Computed values

- AgNO3 (R3c), +1% uniaxial strain along [0001]: DFT-PBEsol volume 12.7 Å^3/atom [measured: unstrained AgNO3 (Pbca): volume 12.97 Å³/atom (diffraction)]
- stannite Cu2CdSnSe4, +1% biaxial strain in the (001) plane: DFT-PBE volume 25.5 Å^3/atom [measured: unstrained Cu2CdSnSe4 (I-42m): volume 24.26 Å³/atom (diffraction)]
- BaHfS2 (R3m): MACE-MPA-0 (machine-learned potential) bulk modulus 50 GPa
- Ti2NbVSi4 (Pmmm), -3% biaxial strain in the (001) plane: DFT-PBEsol volume 13.8 Å^3/atom
- PbSi3C (C2/m), on the lattice of SnSi3C: DFT-PBE calculated band gap E_g 0.00 eV
- SnGe2SiO8 (C2/m), +3% biaxial strain in the (001) plane, other dimensions held: DFT (LDA) conduction-band effective mass 0.23 m₀
- TaP (P63/mmc): DFT-PBE formation energy from the elements -0.88 eV atom⁻¹
- Ga2PN (P-4m2): DFT-PBE Voigt–Reuss–Hill shear modulus 64.94 GPa, isotropic Young's modulus in the Voigt–Reuss–Hill (VRH) scheme 161.9 GPa, c11 206.3 GPa, c12 39.19 GPa, c13 76.18 GPa, c33 161.3 GPa